How well do first-principles methods describe KPrO2 (R-3m)?

### Volume
| source | value | notes |
|---|---|---|
| expt. | 17.83 Å³/atom | diffraction |
| r²SCAN+rVV10 | 17.88 Å³/atom | calculated |
| r2SCAN meta-GGA | 18.11 Å³/atom | calculated |
| MACE-MPA-0 (machine-learned potential) | 18.72 Å³/atom | calculated |
| HSE06 hybrid DFT | 18.18 Å³/atom | calculated |
| DFT (PBEsol) | 17.05 Å³/atom | calculated |
| MS-PBEl | 18.07 Å³/atom | calculated |

### Lattice constant c
| source | value | notes |
|---|---|---|
| expt. | 18.65 Å | - |
| DFT (PBEsol) | 18.49 Å | calculated |

### Lattice constant a
| source | value | notes |
|---|---|---|
| expt. | 3.64 Å | α-NaFeO2 type |
| DFT (PBEsol) | 3.574 Å | calculated |